Computed values

- C3H3IO2 (#64), 1.5 GPa: PBEsol0 calculated minimum direct energy gap 4.104 eV
- zinc-blende GaSb (F-43m), -1.6% biaxial strain in the (001) plane: PBEsol (remark: doubtful: the gap is so narrow that the bands may be crossed or inverted) calculated minimum direct energy gap 0.084 eV [experiment: unstrained GaSb (F-43m): band gap 0.8 eV (80 K, optical absorption edge)]
- Ag2CdGeS2Se2 (#42): r²SCAN calculated minimum direct energy gap 0.512 eV
- Hf3ZrO8 (I-42m), +2% biaxial strain in the (001) plane, other dimensions held: LAK calculated minimum direct energy gap 4.945 eV
- Pb3Sn2S2Te3 (#160): PBEsol (remark: doubtful: the gap is so narrow that the bands may be crossed or inverted) calculated minimum direct energy gap 0.135 eV
- SrPbSn2O6 (#121), biaxially strained by +3% in the (100) plane: r2SCANh calculated minimum direct energy gap 3.140 eV, median photon energy hν for optical transitions 8.344 eV
- PtSCl2 (P-1), -1.2% biaxial strain in the (100) plane: DD-RSH-CAM calculated minimum direct energy gap 3.536 eV
- Cu4CdSi2S7 (#5): evGW@r2SCAN calculated minimum direct energy gap 2.213 eV